DFT results

PBE+U run on SrCr₂Ta₂O₉ (Aea2, No. 41) finished: formation energy = -2.94 eV per atom
Stillinger-Weber (force field) run on ZnHgSeTe (Pmm2, No. 25), ε_biax = +4.5% in the (001) plane finished: energy relative to the unstrained cell = 20.65 meV/atom, mean in-plane stress, positive in tension = 2.591 GPa
PBEsol run on Ni₃Cu₃Sn₂ (Pm, No. 6) finished: density of states within about 0.2 eV of the Fermi level = 0.523 states/eV per atom
GLLB-SC run on alpha-aluminum oxide (R3̄c, No. 167) finished: calculated smallest direct gap = 9.302 eV [measured: band gap = 9.0 eV]
PBEsol run on Ga2AlSb3 (Pm), +1% uniaxial strain along [001] finished: volume = 29.0 Å³ per atom
PET-OMat-S (machine-learned potential) run on alpha-NaAlO2 (R-3m), +2.4% biaxial strain in the (0001) plane, other dimensions held finished: energy relative to the unstrained cell = 13.33 meV/atom, mean in-plane stress, positive in tension = 8.652 GPa
r2SCAN run on Ca₅ZnO₆ (Amm2, No. 38) finished: volume = 15.5 Å³ per atom
PBEsol run on Sr₂HfSnO₆ (P4/m, No. 83) finished: volume = 13.4 Å³ per atom